AlRbP (space group No. 12) by MS1 (remark: doubtful: it includes the strain energy of another functional's geometry) -> energy of formation -0.55 eV per atom
MgAgCa2 (space group No. 11) by vdW-DF-cx -> density of states within about 0.4 eV of the Fermi level 0.759 states/eV per atom
C15 Co2Nb by PBEsol -> density of states within about 0.4 eV of the Fermi level 1.505 states/eV per atom
Bi2Ru3Ti2 (space group No. 160) by MACE-MPA-0 (machine-learned potential) -> shear modulus (Hill average) 54.36 GPa, Young's modulus (Hill average) 147.8 GPa, elastic constant C11 269.4 GPa, elastic constant C12 138.0 GPa, elastic constant C13 133.2 GPa, elastic constant C33 231.1 GPa
GaAg2 (space group No. 63) by r2SCAN -> volume 16.9 Å³ per atom
SnMg2GeO6 (space group No. 12), (1+1) SL by SCAN (remark: doubtful: it includes the strain energy of another functional's geometry) -> energy of formation -2.25 eV per atom
Mn4ZrLa (space group No. 216), (1+1) SL by LDA (remark: doubtful) -> volume 14.5 Å³ per atom
AgGaSeS (space group P-4m2), 2 + 2 superlattice by r2SCAN -> mean electron mass 0.12 electron masses
PtNiSrGe (space group No. 10), (1+1) SL by rev-vdW-DF2 -> density of states within about 0.4 eV of the Fermi level 0.520 states/eV per atom
Fe2Co4ZnSi (space group P4/mmm), 1 + 1 superlattice by PBEsol+DMFT -> theoretical band gap 0.00 eV
Au2SrBaSi2 (space group No. 187), (1+1) SL by SevenNet-l3i5 (machine-learned potential) -> bulk modulus 58 GPa
Ta2NiRh (space group Pmm2), 3 + 3 superlattice by HSE06 -> theoretical band gap 0.00 eV
ordered GaTe0.5S0.5 (space group No. 186) by rev-vdW-DF2 -> mean electron mass 0.17 electron masses
Ga4YNdSb2 (space group No. 123), (1+1) SL by SevenNet-l3i5 (machine-learned potential) -> energy of formation -0.51 eV per atom
SnCaSrBaO (space group No. 47), (1+1) SL by MACE-MPA-0+D3(BJ) (machine-learned potential) -> shear modulus (Hill average) 32.84 GPa, Young's modulus (Hill average) 80.25 GPa, highest zone-centre vibration of the computed cell 233.5 cm⁻¹, Poisson's ratio (Hill average) 0.222, longitudinal speed of sound in a polycrystal 4.336 km/s, transverse speed of sound in a polycrystal 2.592 km/s
Ga2ZnMgTi2 (space group No. 164), (2+2) SL by r2SCAN+D3(BJ)-ATM -> energy of formation -0.29 eV per atom
SnZrO4 (space group No. 65), (1+1) SL by HSE06 -> mean distance from Zr to its 6 nearest neighbours 2.093 Å
B2 RuHf (space group No. 221) by r2SCAN -> volume 16.8 Å³ per atom [lab value: volume = 16.90 Å³/atom (diffraction)]
Ti4TeSSe6 (space group Pm) by rev-vdW-DF2 -> energy of formation -1.13 eV per atom
ZnPbSbF (space group No. 129) by optPBE-vdW -> density of states within about 0.4 eV of the Fermi level 0.173 states/eV per atom
CrVMoTaC2 (space group No. 6), (2+2) SL by r2SCAN -> density 9.552 g/cm³, mean distance to the nearest neighbour 2.041 Å, lattice constant a 5.136 Å, lattice constant b 2.954 Å, lattice constant c 9.273 Å, β of the conventional cell 93.80 °
GaTeSiAs, 2D slab, 180°-twisted bilayer, Te-on-Si stacking by rev-vdW-DF2 (remark: doubtful) -> ionization potential 5.41 eV
ordered GaTe0.5Se0.5, 2D slab, 180°-twisted bilayer, Se-on-Te stacking by HSEsol (remark: doubtful) -> ionization potential 5.25 eV
Cr4CoRh (space group Pmma), 2 + 2 superlattice by r2SCAN (remark: doubtful: the cells may be in different spin or electronic states, so their differences needn't come from the stated change) -> density of states within about 0.4 eV of the Fermi level 0.802 states/eV per atom
D022 Al3Ta by PET-OMAD-S (machine-learned potential) -> energy of formation -0.31 eV per atom [lab value: formation enthalpy = -26.1 kcal/mol, or -0.283 eV/atom (298 K)]
InAl2GaAsPSb2 (space group P1), 1 + 1 superlattice by HSE06 -> volume 26.4 Å³ per atom
AgAsSe (space group No. 62) by PBEsol -> energy of formation -0.02 eV per atom
AgRu4MoNb2 (space group No. 123) by r2SCAN -> lattice constant a 4.373 Å, lattice constant c 6.418 Å, density 10.74 g/cm³, mean distance to the nearest neighbour 2.693 Å, mean distance from Nb to its 8 nearest neighbours 2.712 Å
CoRuCuAl2 (space group Pmn21), 2 + 2 superlattice by HSE06 (remark: doubtful: it includes the strain energy of another functional's geometry) -> energy of formation -0.41 eV per atom
CdMgGe2P4 (space group No. 160), (2+2) SL by r2SCAN -> density 3.696 g/cm³, mean distance to the nearest neighbour 2.349 Å, lattice constant a 3.993 Å, lattice constant c 79.23 Å, mean distance from Mg to its 4 nearest neighbours 2.478 Å, mean distance from Cd to its 4 nearest neighbours 2.500 Å
FeMoV3Ti3 (space group No. 146), (1+1) SL by WC -> density of states within about 0.4 eV of the Fermi level 1.221 states/eV per atom
Al5Ru3Co3Ge (space group No. 35), (1+1) SL by v2-sregTM -> density of states within about 0.4 eV of the Fermi level 0.469 states/eV per atom